Measurements on Na2In2SiS6 (Cc) find a band gap of 3.27 eV (monoclinic). vdW-DF3-opt2 gives Na2In2SiS6 [Cc] a calculated energy gap of 2.16 eV. Experimentally, FeSb2O4 (P42/mbc) has a volume of 15.58 Å³/atom (diffraction). r2SCAN+rVV10 predicts that schafarzikite (FeSb2O4) has a volume of 15.4 Å^3/atom. Measurements on EuO (Fm-3m) find a volume of 17.01 Å³/atom (diffraction). PBE+D3 gives EuO [Fm-3m] a volume of 15.7 Å^3/atom. When ZnSnAs2 (I-42d) is measured, the band gap is 0.7 eV (polycrystal, thermal gap from Arrhenius slope of high-temperature conductivity). B3LYP gives chalcopyrite ZnSnAs2 a calculated Eg^dir of 0.53 eV. As measured, LaV2Al20 (Fd-3m) has a Debye temperature of 510 K (calorimetric, approximate value, specific heat). revTPSS gives LaV2Al20 [Fd-3m] a longitudinal sound speed of 7.37 km s⁻¹, a transverse speed of sound of 4.41 km s⁻¹ and a characteristic Debye temperature Θ of 570 K. r2SCAN0 predicts that B2 PdIn has a volume of 17.1 Å^3/atom. As measured, Fe2MnSi (Fm-3m) has a saturation moment per atom of 0.55 μB (polycrystal, 3 K, vibrating sample magnetometry). RPBE gives Fe2MnSi [Fm-3m] (remark: in its own antiferromagnetic order) a total magnetic moment per atom of 0.00 μ_B/atom. When Mo2N (I41/amd) is measured, the formation enthalpy is -81.89 kJ/mol (powder, 298 K, combustion calorimetry). revTPSS gives Mo2N [I41/amd] an E_f of -0.32 eV per atom. Measurements on Tm2ZnS4 (Pnma) find a = 13.308, b = 7.769, c = 6.285 Å (diffraction, on the paper's own axes). vdW-DF-cx predicts that Tm2ZnS4 [Pnma] has a lattice parameter a of 13.219 Å, a unit-cell edge length b of 7.703 Å and a c-axis lattice parameter of 6.232 Å. In experiments on CuGaSe2 (I-42d), the volume is 21.76 Å³/atom (293 K, diffraction). PBEsol, at 300 K with vibrations, on the crystal relaxed again in that gives chalcopyrite CuGaSe2 [I-42d] a volume of 21.7 Å^3/atom. revPBE gives Pb3Bi(PO4)3 [Cc] a volume of 16.2 Å^3/atom. As measured, Rb2CuCl4 (Cmce) has a = 15.54 Å (295 K, neutron powder diffraction, on the paper's own axes). PBE0 gives Rb2CuCl4 [Cmce] a lattice parameter a of 15.616 Å, a unit-cell edge length b of 7.314 Å and a c-axis lattice parameter of 7.314 Å. Experimentally, Hg3Se2Br2 (C2/m) has a band gap of 2.22 eV (direct). an optimally tuned hybrid with spin-orbit coupling gives Hg3Se2Br2 [C2/m] (on the r2SCAN+rVV10 structure) a calculated energy gap of 3.00 eV. Experimentally, Ba(IO3)2·H2O (C2/c) has b = 7.981 Å (single crystal, 295 K, single-crystal X-ray diffraction, on the paper's own axes). DFT-HSE06 gives Ba(IO3)2·H2O [C2/c] a lattice parameter a of 13.406 Å, a unit-cell edge length b of 8.176 Å, a c-axis lattice parameter of 8.989 Å and a lattice parameter β of 131.41 °. In the lab, EuS (Fm-3m) shows an electronic permittivity of 5. HSEsol gives rocksalt EuS [Fm-3m] a clamped-ion dielectric permittivity ε(∞) of 7.13. PBE0 predicts that CsNbB2O6 [Pmn21] (on the r2SCAN structure) has a calculated Eg^dir of 5.85 eV. RPBE predicts that EuGa2Se4 [Fddd] has a calculated energy gap of 0.32 eV. revTPSS predicts that Cs2AgF4 [Cmce] has an E_f of -2.05 eV per atom. r2SCANh predicts that In6S7 [P21/m] has an E_f of -0.73 eV per atom. MS2 predicts that monazite CePO4 has a total magnetic moment per atom of 0.17 μ_B/atom. In the lab, FeCr2O4 (Fd-3m) shows a bulk modulus of 203.3 GPa (chromite, spinel, single crystal, 298 K, adiabatic). DFT-PBE gives FeCr2O4 [Fd-3m] a B0 of 178 GPa. As measured, ZrCoSb (F-43m) has a bulk modulus of 135 GPa. r2SCANh predicts that half-Heusler ZrCoSb has a B0 of 152 GPa. PET-OMat (a learned potential that was trained on PBE), at its own relaxed structure and not DFT's gives B2 YAu [Pm-3m] an E_f of -0.89 eV per atom. r2SCAN0 predicts that Bi3FeMo2O12 [C2/c] has a calculated energy gap of 4.78 eV. When VOCl (Pmmn) is measured, the formation enthalpy is -607 kJ/mol (298.15 K). HSEsol gives VOCl [Pmmn] an E_f of -2.35 eV per atom. RPBE gives D022 NbAl3 [I4/mmm] an E_f of -0.42 eV per atom. HSEsol predicts that kagome Fe3Sn2 [R-3m] has a volume of 16.6 Å^3/atom. r2SCAN0 predicts that Ba2TiGe2O8 [Cmm2] (remark: of the electrons alone, at long wavelengths) has an optical refractive index of 1.74 and a double refraction of 0.0130. When K2EuGeSe5 (P21/c) is measured, the band gap is 1.84 eV (monoclinic). HISS gives K2EuGeSe5 [P21/c] (on the r2SCAN+rVV10 structure) a calculated energy gap of 2.28 eV. Measurements on KMnF3 (Pm-3m) find a volume of 14.68 Å³/atom (240 K, diffraction). PBE+D3 gives cubic perovskite KMnF3 a volume of 15.1 Å^3/atom. As measured, Cs2AgBiBr6 (Fm-3m) has a Young's modulus of 22.6 GPa, a C11 of 40.2 GPa (single crystal, 293 K, Brillouin light scattering) and a C12 of 17.6 GPa (by inelastic x-ray scattering, on a single crystal). MS2 gives Cs2AgBiBr6 [Fm-3m] an isotropic shear modulus of 9.10 GPa, a polycrystalline elastic modulus E of 24.3 GPa, a ν (polycrystalline) of 0.334, a single-crystal elastic constant C11 of 40.0 GPa, a single-crystal elastic constant C12 of 16.6 GPa and a single-crystal elastic constant C13 of 16.6 GPa. Experimentally, MoSe2 (P63/mmc) has a formation enthalpy of -234.4 kJ/mol (298 K, fluorine combustion calorimetry). DFT-r2SCAN gives 2H-MoSe2 an E_f of -0.75 eV per atom.